With PBE, we obtain for the scandium indium aluminum nitride ScInAl2N4 in Aem2, orthorhombic a V/N of 13 A^3/atom.

Calculations on the sodium bismuth selenide NaBiSe2 in R-3m, rhombohedral with r2SCAN yield a crystal density of 6.033 g/cm3, an average nearest-neighbor distance ⟨d_NN⟩ of 2.976 Å, a unit-cell parameter a of 4.198 Å, a lattice constant c of 21.10 Å and a mean bond length between the Na site and its 6 nearest neighbours of 3.032 Å. Experiment gives NaBiSe2 (NaCl type, disordered cations, Fm-3m) a density of 6.4 g/cm³ (powder, pycnometer).

With rev-vdW-DF2, we obtain for Zn5Ge3O8 in Cm a CBM effective mass of 0.17 m_0.

Calculations on GaIn4P3Sb2 in R3m, rhombohedral (under biaxial strain of -1.5% in the (11-20) plane) with PBEsol yield a V/N of 27 A^3/atom.

With PBE, we obtain for the ruthenium manganese nitride RuMn3N in C2, monoclinic (remark: not the ground state; doubtful) a crystal density of 8.130 g/cm3, an average nearest-neighbor distance ⟨d_NN⟩ of 1.873 Å, a unit-cell parameter a of 7.062 Å, a length of lattice vector b of 7.552 Å, a lattice constant c of 4.292 Å and a lattice parameter β (conventional cell) of 92.58 deg.

With revTPSS, we obtain for CuAu-type In0.5Ga0.5P a CBM effective mass of 0.09 m_0. In experiments on In0.5Ga0.5P (alloy, F-43m), the electron mass is 0.092 m_e (film, optically detected cyclotron resonance).

With PBE, we obtain for ordered Hf0.5Zr0.5O2 in Pc, monoclinic (remark: doubtful: it includes the strain energy of another functional's geometry) a formation energy of -3.5 eV atom⁻¹.

With PBEsol, we obtain for ordered Si0.5Sn0.5 in I-4m2, tetragonal (pressure: 6 GPa) a V/N of 20 A^3/atom.

Calculations on GeIr3Si2Ti3 in P-6, hexagonal with rSCAN yield a calculated E_gap of 0.0 eV.

Calculations on the barium hafnium zirconium oxide Ba3HfZr2O9 in Cmmm, orthorhombic with PBE (remark: doubtful) yield a hole effective mass (harmonic mean over directions) of 1.190 m_0.

Calculations on the Pt-Li-Sn compound Pt3Li3Sn2 in Pmm2, orthorhombic with PBEsol (remark: doubtful: it includes the strain energy of another functional's geometry) yield a formation energy of -0.4 eV atom⁻¹.

With LDA, we obtain for GeSnO2 in Cmc21 a V/N of 15 A^3/atom.